Computed values

Q: What does r²SCAN+rVV10 give for RuI3 (P63/mcm)?
A: The volume is 32.5 Å^3/atom.

Task: estimate the PBEsol result for ZnNiPtTi (I-4m2).
Answer: volume 13.3 Å^3/atom

In experiments on unstrained GaSe (P63/mmc), the volume is 24.24 Å³/atom (diffraction).
Q: What does MACE-MPA-0+D3(BJ) (machine-learned potential) give for beta-GaSe (P6_3/mmc) (under uniaxial strain of +2% in the [11-20] direction)?
A: The volume is 25.1 Å^3/atom.

Task: estimate the r2SCAN result for AgK2F3 (P-3m1).
Answer: volume 17.2 Å^3/atom

Task: estimate the PET-OMat-S (machine-learned potential) result for AlBN2 (P3m1) (+0.75% isotropic strain within the (0001) plane).
Answer: volume 8.5 Å^3/atom

Q: What does r²SCAN+SOC give for ZnSnPbS3 (I4mm)?
A: The volume is 23.8 Å^3/atom.

Task: estimate the PBEsol result for Zn2Pb3SnS6 (P3m1).
Answer: volume 21.9 Å^3/atom

Measurements on CH4N2S (Pnma) at ambient pressure find a volume of 11.27 Å³/atom (diffraction).
Task: estimate the HSE06+D3 result for thiourea phase V (CH4N2S) (pressurized to 3 GPa).
Answer: volume 9.1 Å^3/atom

Measurements on unstrained Mg2Si (Fm-3m) find a volume of 21.34 Å³/atom (diffraction).
Task: estimate the r2SCAN result for β-Mg2Si (under uniaxial strain of +1.6% in the [111] direction).
Answer: volume 21.3 Å^3/atom

Task: estimate the PBEsol result for SnGe2SeTe2 (P-3m1) (+3% isotropic strain within the (11-20) plane).
Answer: volume 27.0 Å^3/atom

Experimentally, S (R-3) at ambient pressure has a volume of 24.10 Å³/atom (diffraction).
Task: estimate the r²SCAN+D3(BJ) result for rhombohedral S (pressurized to 8 GPa).
Answer: volume 17.9 Å^3/atom

Task: estimate the r²SCAN+SOC result for TiNa2N2 (P-3m1).
Answer: volume 15.0 Å^3/atom

Q: What does SevenNet-0+D3(BJ) (machine-learned potential) give for C12H32N2S9 (C2)?
A: The volume is 10.7 Å^3/atom.

Task: estimate the HSE06 result for Ni5PdAl2 (I4/mmm) (remark: doubtful).
Answer: volume 11.8 Å^3/atom

Q: What does PBEsol give for Hf2Al (Cmcm)?
A: The volume is 19.5 Å^3/atom.

Task: estimate the r2SCAN result for TaAuBr6 (R-3).
Answer: volume 28.9 Å^3/atom

Q: What does PBEsol give for SnCdAs2 (Ama2) (+1.5% isotropic strain within the (001) plane)?
A: The volume is 28.4 Å^3/atom.

Q: What does r²SCAN+rVV10 give for PtSn4S10 (C2/m)?
A: The volume is 22.3 Å^3/atom.

Q: What does PET-OMat-S (machine-learned potential) give for PtMoTiSi3 (Amm2)?
A: The volume is 14.7 Å^3/atom.

Task: estimate the PBEsol result for Al4AuCuZr6 (I4/mmm).
Answer: volume 18.4 Å^3/atom

Task: estimate the r2SCAN result for SrP6 (Fddd) (at 1 GPa).
Answer: volume 20.4 Å^3/atom

Q: What does r2SCAN give for NbSrNO2 (Ima2)?
A: The volume is 13.5 Å^3/atom.

Task: estimate the PBEsol result for TiTaRe3 (Fmm2) (-3.6% biaxial strain in the (001) plane).
Answer: volume 14.6 Å^3/atom

When C28H12F4N4O2S2 (P-1) at ambient pressure is measured, the volume is 11.58 Å³/atom (298 K, diffraction).
Task: estimate the r²SCAN+D3(BJ)-ATM result for C28H12F4N4O2S2 (P-1) (pressurized to 4 GPa).
Answer: volume 9.4 Å^3/atom

Q: What does rev-vdW-DF2 give for NbZrSe4 (P2/m) (under uniaxial strain of +3% in the [001] direction)?
A: The volume is 23.5 Å^3/atom.

Q: What does HSE06 give for CdAs2 (I4122) (+1.6% biaxial strain in the (100) plane)?
A: The volume is 25.7 Å^3/atom.

Task: estimate the PET-OMat-S (machine-learned potential) result for AlMnB (C2/m).
Answer: volume 10.5 Å^3/atom

Q: What does PET-OMat-S (machine-learned potential) give for AlGaFe (I4mm) (pressurized to 8 GPa)?
A: The volume is 12.3 Å^3/atom.

Experimentally, CO2 (Pa-3) has a volume of 14.82 Å³/atom (150 K, diffraction).
Q: What does optB88-vdW give for CO2 (P4_2/mnm)?
A: The volume is 13.7 Å^3/atom.

Task: estimate the SOGGA result for In4HgSb4Se (R3m).
Answer: volume 33.2 Å^3/atom

Task: estimate the PBEsol result for LiSbF6 (Fm-3m).
Answer: volume 15.1 Å^3/atom

Task: estimate the HSE06 result for SrBaTe2O8 (P-3m1).
Answer: volume 20.7 Å^3/atom